{"formula": "Al3 Co2 Cu1", "sg": "P4/mmm, no. 123", "case": "+1.5% biaxial strain in the (100) plane, other dimensions held", "xc": "AM05", "theoretical bandgap energy [eV]": 0.00}
{"formula": "La2Ni2SnSiAs2", "sg": "P4mm", "case": "-1% biaxial strain in the (001) plane", "xc": "r2SCAN+SOC", "theoretical bandgap energy [eV]": 0.00}
{"formula": "As2 Ba1 Ca1 Mn1 O2 Zn2", "sg": "I4mm, no. 107", "xc": "HSE06 hybrid DFT", "theoretical bandgap energy [eV]": 0.00}
{"formula": "SrPd2SnP", "sg": "I4mm", "case": "+2.4% biaxial strain in the (001) plane", "xc": "LDA (VWN)", "theoretical bandgap energy [eV]": 0.00}
{"formula": "C5H3I2N", "sg": "Fmm2", "case": "+1.5% uniaxial strain along [100]", "xc": "LAK", "theoretical bandgap energy [eV]": 3.46}
{"formula": "tetragonal zircon BiVO₄", "case": "+0.75% uniaxial strain along [001]", "xc": "HSEsol", "theoretical bandgap energy [eV]": 3.79}
{"formula": "CuAu-ordered CuInS₂", "case": "-0.5% uniaxial strain along [110]", "xc": "rMS-RPBEl", "remark": "doubtful: the gap is so narrow that the bands may be crossed or inverted", "theoretical bandgap energy [eV]": 0.14, "observed": "unstrained CuInS2 (I-42d): band gap 1.5 eV (optical absorption and thermoreflectance)"}
{"formula": "C1 Se2", "sg": "P4₂/mnm, no. 136", "xc": "HSE06+D3", "theoretical bandgap energy [eV]": 3.25}
{"formula": "Co1 Ge1 Hf1", "sg": "Pnma, no. 62", "case": "+1.5% uniaxial strain along [010], other dimensions held", "xc": "DFT (PBEsol)", "theoretical bandgap energy [eV]": 0.00}
{"formula": "As3 Bi4 Se1", "sg": "Pm, no. 6", "xc": "HSE06 hybrid DFT", "theoretical bandgap energy [eV]": 0.00}
{"formula": "As1 Se1 Ta1", "sg": "P4/nmm, no. 129", "xc": "SCAN", "theoretical bandgap energy [eV]": 0.00}
{"formula": "Ag2HfSeO6", "sg": "R3", "case": "on the lattice of Ag2HfTeO6", "xc": "r2SCANh", "theoretical bandgap energy [eV]": 1.58}
{"formula": "Ba1 Gd2 Se3", "sg": "C2/m, no. 12", "case": "+1.6% biaxial strain in the (100) plane, other dimensions held", "xc": "HSE06 hybrid DFT", "theoretical bandgap energy [eV]": 0.00}
{"formula": "F7 Ga1 Rb1 Sc1", "sg": "Amm2, no. 38", "xc": "DFT (PBEsol)", "theoretical bandgap energy [eV]": 4.84}
{"formula": "F6 Mn1 Zn1", "sg": "P312, no. 149", "xc": "HSE06 hybrid DFT", "theoretical bandgap energy [eV]": 4.58}
{"formula": "Au8 Ta1 Zr3", "sg": "Immm, no. 71", "xc": "HSE06 hybrid DFT", "theoretical bandgap energy [eV]": 0.00}
{"formula": "Ru3NiAl4", "sg": "Cmmm", "case": "+1.6% uniaxial strain along [001], other dimensions held", "xc": "mBEEF", "theoretical bandgap energy [eV]": 0.00}
{"formula": "S1 Se1 Te2 Ti2", "sg": "R3m, no. 160", "xc": "rVV10", "theoretical bandgap energy [eV]": 0.16}
{"formula": "Hf1 P4 Sr2 Zr1", "sg": "Imma, no. 74", "xc": "DFT (PBEsol)", "theoretical bandgap energy [eV]": 0.00}
{"formula": "B4 Ni1", "sg": "R3̄m, no. 166", "case": "-1.6% biaxial strain in the (0001) plane", "xc": "DFT-LDA", "theoretical bandgap energy [eV]": 0.00}
{"formula": "Ni7 W1", "sg": "Fm3̄m, no. 225", "case": "+1.6% uniaxial strain along [111]", "xc": "HSE06 hybrid DFT", "theoretical bandgap energy [eV]": 0.00}
{"formula": "Co3 In3 Pd2", "sg": "P6̄2m, no. 189", "xc": "PBEsol+SOC", "theoretical bandgap energy [eV]": 0.00}
{"formula": "Ag1 Al2 Ba1", "sg": "R3̄m, no. 166", "case": "on the lattice of BaAgZn2", "xc": "HISS", "theoretical bandgap energy [eV]": 0.00}
{"formula": "Nb1 S6 Ti1 V1", "sg": "Cm, no. 8", "xc": "DFT-LDA", "theoretical bandgap energy [eV]": 0.00}
{"formula": "Au1 Co1 Na2 O4", "sg": "Pm, no. 6", "xc": "LMBJ", "theoretical bandgap energy [eV]": 3.31}
{"formula": "Mo2 O8 Zr1", "sg": "P3̄m1, no. 164", "case": "+1% uniaxial strain along [11-20]", "xc": "HSE06 hybrid DFT", "remark": "doubtful: the cells may differ in a second way, such as a distortion that only some of them made, so their differences needn't come from the stated change", "theoretical bandgap energy [eV]": 4.40}
{"formula": "As1 Br2 Ca3 Cl1", "sg": "P4/mmm, no. 123", "xc": "HSE06 hybrid DFT", "theoretical bandgap energy [eV]": 2.59}
{"formula": "C3 Ta1 W2 Zr1", "sg": "R3m, no. 160", "xc": "DFT (PBEsol)", "theoretical bandgap energy [eV]": 0.00}
{"formula": "Bi1 Ca2 Cd1 P1", "sg": "Cmc2₁, no. 36", "xc": "HSE06 hybrid DFT", "theoretical bandgap energy [eV]": 0.79}
{"formula": "Ag1 Al2 Au1 S4", "sg": "P222₁, no. 17", "case": "on the lattice of AgAuGa2S4", "xc": "DFT-LDA", "theoretical bandgap energy [eV]": 1.38}
{"formula": "Co3 Hf2 Ni4", "sg": "C2/m, no. 12", "case": "-0.8% biaxial strain in the (010) plane", "xc": "PBEsol+DMFT", "theoretical bandgap energy [eV]": 0.00}
{"formula": "Al4 As1 Ga1 P4", "sg": "R3m, no. 160", "case": "+2.4% shear strain between [0001] and [11-20]", "xc": "DFT-LDA", "theoretical bandgap energy [eV]": 1.20}